DFT results

Q: What does HSE06@PBE give for an atomically thin sheet of Tl3Ga3S2Se4?
A: The calculated minimum direct band gap is 1.973 eV.

Task: estimate the PBE0@PBE result for In2AlAs3 (P3m1).
Answer: calculated band-gap energy 1.50 eV

Q: What does PBE+D3(BJ) give for MoReS4 (P-6m2) (at 6 GPa)?
A: The V/N is 15.6 A^3/atom.

Q: What does GGA-PBEsol give for Pb2Ag2CTe (P-6m2)?
A: The formation enthalpy is 0.78 eV per atom.

Q: What does GGA-PBE give for ZrCu2Hg (Fm-3m)?
A: The density of states within about 0.2 eV of the Fermi energy is 0.347 states/eV per atom, the Fermi velocity averaged over the Fermi surface is 5.523 10⁵ m/s, the G_VRH is 48.15 GPa, the Young's modulus E in the Hill approximation is 127.7 GPa, the C11 is 156.5 GPa and the C12 is 105.8 GPa.

Q: What does GGA-PBE give for sodium carbide (NaC) (I4_1/acd) ((001) biaxial strain, ε = +0.75%)?
A: The V/N is 18.3 A^3/atom.
When unstrained NaC (I41/acd) is measured, the volume is 17.13 Å³/atom (diffraction).

Task: estimate the GGA-PBEsol result for Si3As3N (P6_3/m).
Answer: calculated minimum direct band gap 1.187 eV

Task: estimate the vdW-DF-cx result for TiIn (Pm-3m) (using the HfIn cell parameters) (remark: without LO-TO splitting).
Answer: highest-frequency Γ mode without LO–TO splitting 171 cm⁻¹